Simulation summary

| Compound | Symmetry | System | Functional | Result | measured |
|---|---|---|---|---|---|
| BaIrRhCu | R3m | In substituting for Ir, 1 in 8 | DFT (r2SCAN) | a 4.385 angstrom; unit-cell parameter c 16.53 angstrom; mean dopant–neighbour distance over the 6 closest atoms 2.611 angstrom; change in cell volume per atom 1.024 % | - |
| Sr5Bi2O2 | P4/mmm | sulfur-on-oxygen substitution (S_O), 1 in 8 | DFT (r2SCAN) | a 5.165 angstrom; unit-cell parameter c 10.08 angstrom; mean dopant–neighbour distance over the 5 closest atoms 2.825 angstrom; change in cell volume per atom 3.223 % | - |
| LaTeO | Cmce | - | DFT (r2SCAN) | a 14.11 angstrom; unit-cell parameter b 6.358 angstrom; unit-cell parameter c 6.349 angstrom; theoretical density 6.587 g/cm3; average nearest-neighbour interatomic distance 2.553 angstrom; mean nearest-neighbour (NN) distance of lanthanum for a coordination number of 4 2.478 angstrom | - |
| CdHgSSe | P3m1 | - | DFT (r2SCAN) | a 4.266 angstrom; unit-cell parameter c 13.93 angstrom | - |
| Pd12AuBi3 | P4/mmm | silver-on-palladium substitution (Ag_Pd) (site 2 of 5), 1 in 24 | DFT (r2SCAN) | a 4.104 angstrom; unit-cell parameter c 16.07 angstrom; mean dopant–neighbour distance over the 12 closest atoms 2.893 angstrom; change in cell volume per atom 0.672 % | - |
| ScAlNb2O8 | Cm | - | hybrid DFT (HSE06) | a 12.47 angstrom; unit-cell parameter b 3.832 angstrom; unit-cell parameter c 6.653 angstrom | - |
| Hg2Mo2O7 | P-1 | - | hybrid DFT (HSE06) | a 7.083 angstrom; unit-cell parameter b 7.280 angstrom; unit-cell parameter c 8.362 angstrom | - |
| As2Te3 | P-1 | - | rVV10 | a 4.162 angstrom; unit-cell parameter b 4.163 angstrom; unit-cell parameter c 10.13 angstrom | - |
| Ga4AlAs4Sb | R3m | - | DFT (r2SCAN) | a 4.078 angstrom; unit-cell parameter c 49.91 angstrom | - |
| Cs3IrO4 | I4/mmm | platinum-on-iridium substitution (Pt_Ir), 1 in 4 | DFT (r2SCAN) | a 6.833 angstrom; unit-cell parameter c 7.852 angstrom; mean dopant–neighbour distance over the 4 closest atoms 1.885 angstrom; change in cell volume per atom 0.135 % | - |
| MgZn3S2Te2 | Pm | - | DFT-PBEsol | a 6.614 angstrom; unit-cell parameter b 4.057 angstrom; unit-cell parameter c 7.223 angstrom; theoretical density 4.625 g/cm3; average nearest-neighbour interatomic distance 2.426 angstrom; angle between the a and c axes of the conventional cell 90.47 ° | - |
| Pd3In | Pm-3m | - | DFT (r2SCAN) | a 4.005 angstrom | - |
| HfZrGa2 | Cc | Pb substituting for Ga (next to 2 Ga, 3 Hf and 4 Zr), 1 in 16 | DFT (r2SCAN) | a 5.470 angstrom; unit-cell parameter b 5.470 angstrom; unit-cell parameter c 10.59 angstrom; mean dopant–neighbour distance over the 9 closest atoms 2.900 angstrom; change in cell volume per atom 1.686 % | - |
| ScMnPt2 | P4/mmm | - | DFT (r2SCAN) | a 4.118 angstrom; unit-cell parameter c 3.743 angstrom | - |
| Cu3PS2Se2 | Fmm2 | - | DFT (r2SCAN) | a 7.484 angstrom; unit-cell parameter b 7.610 angstrom; unit-cell parameter c 10.51 angstrom; theoretical density 4.922 g/cm3; average nearest-neighbour interatomic distance 2.212 angstrom; mean nearest-neighbour (NN) distance of phosphorus for a coordination number of 4 2.182 angstrom | - |
| Hf2NbWC4 | P-1 | - | DFT (r2SCAN) | a 3.186 angstrom; unit-cell parameter b 5.517 angstrom; unit-cell parameter c 5.555 angstrom | - |
| ScTiIrCo | F-43m | hafnium-on-titanium substitution (Hf_Ti), 1 in 8 | DFT-PBEsol | a 6.189 angstrom; mean dopant–neighbour distance over the 8 closest atoms 2.723 angstrom; change in cell volume per atom 1.140 % | - |
| Mo2Co2Ni3Si8 | R3m | arsenic-on-silicon substitution (As_Si) (site 6 of 8), 1 in 24 | DFT (r2SCAN) | a 3.765 angstrom; unit-cell parameter c 49.23 angstrom; mean dopant–neighbour distance over the 10 closest atoms 2.687 angstrom; change in cell volume per atom 0.519 % | - |
| MgCdS2 | R3m | - | hybrid DFT (HSE06) | a 4.085 angstrom; unit-cell parameter c 40.00 angstrom; theoretical density 3.461 g/cm3; average nearest-neighbour interatomic distance 2.483 angstrom; shortest nearest-neighbor distance 2.447 angstrom | - |
| Sn7Ge2Si5 | Imm2 | In substituting for Sn (site 6 of 7), 1 in 14 | DFT (r2SCAN) | a 4.170 angstrom; unit-cell parameter b 4.264 angstrom; unit-cell parameter c 43.15 angstrom; mean dopant–neighbour distance over the 4 closest atoms 2.693 angstrom; change in cell volume per atom -0.171 % | - |
| Hg7STe6 | I-4m2 | - | DFT (r2SCAN) | a 4.600 angstrom; unit-cell parameter c 45.04 angstrom | - |
| cubic SnTe | - | - | DFT (r2SCAN) | a 6.369 angstrom; theoretical density 6.333 g/cm3; average nearest-neighbour interatomic distance 3.184 angstrom; mean nearest-neighbour (NN) distance of tellurium for a coordination number of 6 3.184 angstrom | a = 6.32 Å (room-temperature powder XRD), density = 6.45 g/cm³ (298 K) |
| Ti4Mo | P-1 | - | DFT (r2SCAN) | a 4.354 angstrom; unit-cell parameter b 4.717 angstrom; unit-cell parameter c 8.418 angstrom | - |
| CdSnGeO4 | Pmc2_1 | - | DFT-PBEsol | a 3.182 angstrom; unit-cell parameter b 9.571 angstrom; unit-cell parameter c 6.011 angstrom | - |
| rutile SnO2 | P4_2/mnm | bromine-on-oxygen substitution (Br_O), 1 in 16 | DFT (r2SCAN) | a 4.898 angstrom; unit-cell parameter c 3.274 angstrom; mean dopant–neighbour distance over the 3 closest atoms 2.544 angstrom; change in cell volume per atom 8.147 % | - |
| Al8As7Sb | Pmm2 | mercury-on-aluminum substitution (Hg_Al) (site 6 of 6), 1 in 16 | DFT (r2SCAN) | a 4.066 angstrom; unit-cell parameter b 8.075 angstrom; unit-cell parameter c 11.64 angstrom; mean dopant–neighbour distance over the 4 closest atoms 2.659 angstrom; change in cell volume per atom 1.000 % | - |
| Sr3Ga3Ge2TaO14 | P321 | indium-on-germanium substitution (In_Ge), 1 in 4 | DFT (r2SCAN) | a 8.447 angstrom; unit-cell parameter c 5.136 angstrom; mean dopant–neighbour distance over the 4 closest atoms 2.020 angstrom; change in cell volume per atom 1.576 % | - |
| CaCo4P2 | P4_2/mnm | yttrium-on-calcium substitution (Y_Ca), 1 in 4 | DFT (r2SCAN) | a 7.029 angstrom; unit-cell parameter c 3.475 angstrom; mean dopant–neighbour distance over the 20 closest atoms 3.023 angstrom; change in cell volume per atom 0.068 % | - |
| In4N2PAs | R3m | oxygen-on-nitrogen substitution (O_N) (site 2 of 2), 1 in 8 | DFT (r2SCAN) | a 3.891 angstrom; unit-cell parameter c 38.49 angstrom; mean dopant–neighbour distance over the 4 closest atoms 2.351 angstrom; change in cell volume per atom 0.793 % | - |
| Mo2Rh5Co | Amm2 | - | DFT (r2SCAN) | a 4.318 angstrom; unit-cell parameter b 5.420 angstrom; unit-cell parameter c 9.376 angstrom | - |
| LiScPdGe | F-43m | - | DFT (r2SCAN) | a 6.255 angstrom; theoretical density 6.269 g/cm3; average nearest-neighbour interatomic distance 2.708 angstrom; shortest nearest-neighbor distance 2.708 angstrom | - |
| Y6Rh5Ga | C2/m | - | DFT (r2SCAN) | a 8.438 angstrom; unit-cell parameter b 14.63 angstrom; unit-cell parameter c 4.856 angstrom | - |